Simulation summary

HSE03 predicts that Sc2TiZn3 (Cmmm) has a DOS within ~0.2 eV of EF of 0.495 states/eV per atom, a near-EF spin polarization of -10.37 % and a highest spin moment of any atom of 1.156 μB.
MS2 predicts that MoNb2Pt (Fm-3m) has a formation energy per atom of -0.22 eV/atom.
HSE06 gives CuKO (I4/mmm) ((001) plane strained biaxially by +3%) a lowest zone-center optical phonon frequency (negative if imaginary) of 64.90 cm⁻¹.
r2SCAN gives AlCdLaY (F-43m) a formation energy per atom of -0.40 eV/atom.
r2SCAN predicts that Ag3AuCa2In2 (P-4m2) has a formation energy per atom of -0.40 eV/atom.
r2SCAN predicts that MgCdZn2S4 (Cm) has a lowest zone-center optical phonon frequency (negative if imaginary) of 56.82 cm⁻¹, a ⟨ε∞⟩ of 4.986 and a static refractive index n(0) averaged over directions of 2.233.
HSE06 gives Li2InGaSe2Te2 (C2) a calculated bandgap of 2.53 eV.
r2SCAN gives Cu2Pd3W (P4/mmm) a product of resistivity and electron mean free path along the c direction of 10.76 10⁻¹⁶ Ω m².
When HfSiO4 (I41/amd) is measured, the volume is 10.73 Å³/atom (diffraction). r2SCAN predicts that hafnium silicate (HfSiO4) (P4/nbm) has a V/N of 9.6 Å^3/atom.
r2SCAN gives Ba5SrB2P2O6 (P-6m2) a CBM effective mass of 0.95 m₀.
PBEsol gives CsRbLi2S2 (P4mm) a Debye temperature (elastic) of 239.4 K.
MS-PBEl predicts that InO4W (Cmmm) ((001) plane strained biaxially by +1%) has a V/N of 12.5 Å^3/atom.
HSE06+D3 predicts that GaInSeTe (P1) has a calculated bandgap of 1.03 eV.
WC gives BGaP2 (P-4m2) a V/N of 15.7 Å^3/atom.
r2SCAN predicts that MgSn5 (Cmmm) has a DOS within ~0.2 eV of EF of 0.454 states/eV per atom.
r2SCAN+SOC predicts that AlCHf2 (R3m) (cell parameters taken from Hf2GaC) has a calculated bandgap of 0.00 eV.
PBEsol gives AuCuInPd (Pmmm) a K0 of 154 GPa.
TASK gives AgAuCl6SnSr (R3) (remark: doubtful) a directional harmonic mean hole mass ⟨1/mh*⟩⁻¹ of 2.743 m₀.
Experiment gives TiCl3 (R-3) at ambient pressure a volume of 24.04 Å³/atom (diffraction). rVV10 predicts that titanium trichloride (TiCl3) (R-3) (P = 3 GPa) has a V/N of 20.8 Å^3/atom.
PET-OMAD-S (machine-learned potential) predicts that Li5Pt (P4/mmm) has a lowest zone-center optical phonon frequency (negative if imaginary) of 120.7 cm⁻¹.
As measured, GaPd (P213) has a volume of 14.68 Å³/atom (295 K, diffraction). r2SCAN predicts that GaPd (Pnma) (remark: doubtful: it relaxed to a cell whose proportions differ from the given one's by over 8%) has a V/N of 15.6 Å^3/atom.
r2SCAN predicts that Mg3S2SeTe3Zn3 (Cm) (uniaxial ε_[010] = +2%, ε⊥ = 0) has a strain energy per atom of 2.759 meV atom⁻¹ and a uniaxial tensile stress (negative in compression) of 1.643 GPa.
Experimentally, AlN (adamantine, P63mc) has a band gap of 6.2 eV (300 K). HSE06 gives B1 aluminum nitride a calculated bandgap of 6.07 eV.
HSE06 gives W2Zr3 (I4/mmm) a DOS within ~0.2 eV of EF of 0.904 states/eV per atom, an arithmetic mean of the Voigt and Reuss shear moduli of 31.94 GPa, a modulus of elasticity (Hill average) of 87.43 GPa, an elastic modulus C11 of 185.9 GPa, an elastic modulus C12 of 103.9 GPa and an elastic modulus C13 of 90.58 GPa.
PBEsol gives Cd4GaZn (P4/mmm) a K0 of 61 GPa.
PBEsol predicts that Pb3Rh5 (Cmmm) has a V/N of 16.8 Å^3/atom.
HSE06 predicts that LaPPd (P63/mmc) has a DOS within ~0.2 eV of EF of 0.142 states/eV per atom.
mBEEF gives CoMo3Rh2 (P-6m2) (P = 4 GPa) a V/N of 13.6 Å^3/atom.
PBEsol gives InPd3 (Pmmn) (remark: without LO-TO splitting) a maximum zone-center phonon frequency (no LO-TO splitting) of 211 cm⁻¹.
PBEsol predicts that Pt2Ta (I4/mmm) has a calculated bandgap of 0.00 eV.
r2SCAN gives GaGeLiS3Se (P1) (remark: without LO-TO splitting) a maximum zone-center phonon frequency (no LO-TO splitting) of 387 cm⁻¹.
rigid-ion Morse (force field) predicts that Ca2GeO4 (Ama2) has an arithmetic mean of the Voigt and Reuss shear moduli of 32.45 GPa, a modulus of elasticity (Hill average) of 85.31 GPa, a Poisson's ratio (Voigt–Reuss–Hill average) of 0.314, a polycrystalline longitudinal sound velocity of 5.633 km/s, a polycrystalline transverse sound velocity of 2.931 km/s and a Debye temperature (elastic) of 409.0 K.